zinc-blende Si0.5Ge0.5 (F-43m, No. 216) by GGA-PBEsol => shear modulus (VRH average) 57.49 GPa, aggregate Young's modulus Y (VRH) 139.5 GPa, ΔE (vs. Cm phase) 4.41 meV atom⁻¹
Ni4SnBi12 (Im-3, No. 204) by GGA-PBE => atomic volume 26.9 Å³/atom
rock-salt ZnS (Fm-3m, No. 225) by SCAN (remark: doubtful: the gap is so narrow that the bands may be crossed or inverted) => computed bandgap energy 0.06 eV; vs observed: ZnS (cubic, F-43m): band gap = 3.68 eV (298 K)
WSe2, freestanding sheet by r²SCAN => computed bandgap energy 1.65 eV
BaSrZrSnO6 (F-43m, No. 216), +1.2% biaxial strain in the (001) plane by HSE06@PBE => computed bandgap energy 5.91 eV
WReO6, freestanding sheet by GGA-PBEsol => electronic DOS in a window of about ±0.2 eV centered on the Fermi energy 0.278 states/eV per atom
Ge2CO6 (C222) by GGA-PBEsol => enthalpy of formation -1.30 eV/atom
Na2TaNbO6 (R-3) by HSE06@PBE => computed minimum direct band gap 4.137 eV
IrPt2NiAl4 (Pmm2, No. 25) by r²SCAN => electronic DOS in a window of about ±0.2 eV centered on the Fermi energy 0.334 states/eV per atom
Ba2MnCrO6 (P4/mmm) by HSE (remark: not the ground state) => computed bandgap energy 0.00 eV
Co2Al13Sn (Amm2, No. 38) by LAK => computed bandgap energy 0.00 eV
α-ZrSi, +1.5% biaxial strain in the (010) plane, other dimensions held by PET-OMAD-S (machine-learned potential) => strain energy per atom 7.279 meV atom⁻¹, mean in-plane normal stress in the tension-positive convention 4.355 GPa
zinc-blende BeS (F-43m) by GGA-PBEsol => unit-cell parameter a 4.841 Å, crystal density 2.405 g/cc, avg. NN distance r_NN 2.096 Å; vs observed: a = 4.865 Å (sphalerite, 298 K), density = 2.36 g/cm³ (cubic, 298 K)
SrHfO3 (Imma, No. 74), +0.5% uniaxial strain along [100] by GGA-PBEsol => lowest ω_opt(Γ) (< 0 if imaginary) 68.43 cm⁻¹, direction-averaged optical dielectric constant 4.434, polarization-averaged long-wavelength refractive index 2.106
HfZr2VN4 (P4mm, No. 99) by GGA-PBE => unit-cell parameter a 3.192 Å, lattice constant c 8.969 Å, crystal density 8.503 g/cc, avg. NN distance r_NN 2.174 Å, shortest Zr–neighbor distance in the first coordination shell 2.154 Å, distance from Zr to its farthest first-shell neighbor 2.385 Å
B1 LaSb by GGA-PBEsol => atomic volume 33.5 Å³/atom; vs observed: volume = 34.17 Å³/atom (diffraction)
ordered Sn0.5Si0.5O2 (F-43m, No. 216) by GGA-PBE => crystal density 2.550 g/cc, avg. NN distance r_NN 1.678 Å, unit-cell parameter a 8.188 Å, Sn-site bond length averaged over the 4 nearest neighbours 1.915 Å
GaB7N8 (Imm2, No. 44) by B3LYP => computed minimum direct band gap 3.546 eV
mitrofanovite Pt3Te4, +0.8% biaxial strain in the (0001) plane by PBE+D3(BJ) => (0001) out-of-plane strain -0.963 %
ordered MoSe0.5Te1.5 (P3m1, No. 156) by PET-MAD-S 1.6+D3(BJ) (machine-learned potential) (remark: without LO-TO splitting) => highest Γ-point phonon frequency 313 cm⁻¹
YCd4SbO4 (P4/mmm), at 2.5 GPa by HSE => computed minimum direct band gap 0.755 eV
trigonal LiNbO3 by RPBE => m_e* 1.22 m_e
CsCl-type LaHg, -1.5% biaxial strain in the (001) plane by CHGNet 0.3.0 (machine-learned potential) => atomic volume 30.1 Å³/atom; vs observed: unstrained LaHg (Pm-3m): volume = 28.85 Å³/atom (diffraction)
In2AlAs3 (P3m1, No. 156) by GGA-PBEsol => θ_D from the mean sound velocity 272.1 K
InGa2PSb2 (I-4m2, No. 119) by MACE-MPA-0 (machine-learned potential) => enthalpy of formation -0.17 eV/atom
Na2SO4 (Cmcm, No. 63) by GGA-PBE => lowest ω_opt(Γ) (< 0 if imaginary) 41.40 cm⁻¹
AgBiF4 (R-3m) by r2SCAN+D3(BJ) (remark: doubtful) => harmonic mean of the directional hole effective masses 3.848 m_e
FeNiO2 (Fd-3m, No. 227) by r²SCAN (remark: not the ground state) => electronic DOS in a window of about ±0.4 eV centered on the Fermi energy 0.587 states/eV per atom, spin polarization around the Fermi energy -99.96 %, maximum local spin moment 3.700 Bohr magnetons
ordered Hf0.5Zr0.5O2 (P-4m2, No. 115), -2% uniaxial strain along [001] by GGA-PBEsol => static dielectric constant 45.5; vs observed: Hf0.5Zr0.5O2 (alloy, mixed orthorhombic/tetragonal): static permittivity = 36 (298 K, 10 nm ALD film, oxygen-rich (10 s ozone dose), 1 kHz, zero bias, small-signal capacitance)
TiMoN2 (P-3m1, No. 164), +1% biaxial strain in the (0001) plane by DFT-LDA => average band velocity magnitude at E_F 3.418 10⁵ m/s, strain energy per atom 4.077 meV atom⁻¹, mean in-plane normal stress in the tension-positive convention 6.791 GPa
β-Ge3N4 (P63/m, No. 176) by PET-OMat-S (machine-learned potential) => atomic volume 12.7 Å³/atom
NaFeSn2O6 (C2/c, No. 15) by r²SCAN (remark: not the ground state) => atomic volume 13.8 Å³/atom